DFT results

When Br1 Mo1 O1 (F-43m) is calculated with PBE (remark: not the ground state), the formation energy per atom is -0.84 eV per atom.

We ran PBE on C1 Hf1 N2 Ti2 (I4/mmm) and found that its formation energy per atom is -1.44 eV per atom.

As measured, RuSb2 (Pnnm) has a formation enthalpy of -50.4 kJ/mol (give or take 0.016, by direct synthesis calorimetry). When marcasite-type RuSb2 is calculated with PBEsol, the formation energy per atom is -0.26 eV per atom.

We ran LDA on C1 Ge1 Si3 (R3m) (remark: doubtful: it includes the strain energy of another functional's geometry) and found that its formation energy per atom is 0.39 eV per atom.

When O1 Pb2 Te1 (P-4m2) is calculated with LDA, the formation energy per atom is -0.16 eV per atom.

We ran PBEsol on ordered PdTe0.5Se0.5 (P-6m2) (remark: doubtful) and found that its formation energy per atom is -0.02 eV per atom.

We ran SCAN on Ge1 Si1 Ta1 Zr1 (Pm) (remark: doubtful: it includes the strain energy of another functional's geometry) and found that its formation energy per atom is -0.54 eV per atom.

When Hf1 N3 Nb1 Zr1 (P3m1) is calculated with r2SCAN, the formation energy per atom is -1.73 eV per atom.

When Co3 Ni1 Ru2 Ta2 (C2/m) is calculated with PBE (remark: doubtful: it includes the strain energy of another functional's geometry), the formation energy per atom is -0.18 eV per atom.

We ran LAK on ordered VSe0.5S0.5 (C2/m) (remark: doubtful: it includes the strain energy of another functional's geometry) and found that its formation energy per atom is -0.67 eV per atom.

We ran revPBE on Al2 Pd1 Si2 (P-3m1) (remark: doubtful: it includes the strain energy of another functional's geometry) and found that its formation energy per atom is -0.04 eV per atom.

We ran PET-OMat-S (machine-learned potential) on Au1 Pb4 Rh1 (I422) and found that its formation energy per atom is -0.05 eV per atom.

When Hf2Zr2TiO10 (R-3m) is calculated with r2SCAN (remark: doubtful: it includes the strain energy of another functional's geometry), the formation energy per atom is -3.56 eV per atom.

When In2AlB3N6 (P3m1) is calculated with LDA, the formation energy per atom is -0.21 eV per atom.

We ran PBEsol on ordered Sn1.5Ge1.5As4 (R-3m) (remark: doubtful: it includes the strain energy of another functional's geometry) and found that its formation energy per atom is 0.19 eV per atom.

When TaNbCrC3 (Imm2) is calculated with PBEsol, the formation energy per atom is -0.35 eV per atom.

When C1 Ga1 Sn1 V1 (P3m1) is calculated with PBE (remark: doubtful), the formation energy per atom is 0.45 eV per atom.

We ran PBE on Ag1 Ta1 (Cmmm) and found that its formation energy per atom is 0.35 eV per atom.

We ran r2SCAN on C1 Ti1 V1 (P3m1) and found that its formation energy per atom is -0.63 eV per atom.

We ran MACE-MPA-0 (machine-learned potential) on defect chalcopyrite HgGa2Te4 and found that its formation energy per atom is -0.33 eV per atom.

We ran PET-OMAD-S (machine-learned potential) on a freestanding sheet of Hf1 S1 Se1 and found that its formation energy per atom is -1.45 eV per atom.

We ran AM05 on Al16 Hf3 Sr3 (C2/m) (remark: doubtful: it includes the strain energy of another functional's geometry) and found that its formation energy per atom is -0.13 eV per atom.

When Hf2 Mo3 N8 Ti3 (Pm) is calculated with PET-MAD-S 1.6 (machine-learned potential), the formation energy per atom is -1.35 eV per atom.

When Au1 Ga1 Sb2 Te5 (P-3m1) (P-3m1 ordering, 33% unlike pairs) is calculated with PET-OMat-S (machine-learned potential) (remark: doubtful: it includes the strain energy of another functional's geometry), the formation energy per atom is -0.11 eV per atom.

When Bi1 Cl6 Tl3 (Fm-3m) is calculated with r2SCAN, the formation energy per atom is -1.09 eV per atom.

We ran PBE+U on Au1 Na4 Ni1 O5 (Cmcm) and found that its formation energy per atom is -1.33 eV per atom.

We ran PBEsol on Cl6 K1 Li1 W1 (F-43m) and found that its formation energy per atom is -1.21 eV per atom.

We ran r2SCAN on Sc3AlIn2N6 (P31m) and found that its formation energy per atom is -1.25 eV per atom.

As measured, AlN (P63mc) has a formation enthalpy of -76.47 kcal/mol (single crystal, 298.15 K, direct nitridation calorimetry). We ran PET-OMat-S (machine-learned potential) on layered hexagonal AlN and found that its formation energy per atom is -1.35 eV per atom.

When Ba1 Bi1 Cd1 F1 (P4/nmm) is calculated with PBEsol, the formation energy per atom is -1.74 eV per atom.

When Mo1 Nb1 W1 (P3m1) is calculated with MACE-MPA-0 (machine-learned potential), the formation energy per atom is -0.06 eV per atom.

When Ge1 In2 O7 Si1 (Cm) is calculated with r2SCAN (remark: doubtful: it includes the strain energy of another functional's geometry), the formation energy per atom is -2.18 eV per atom.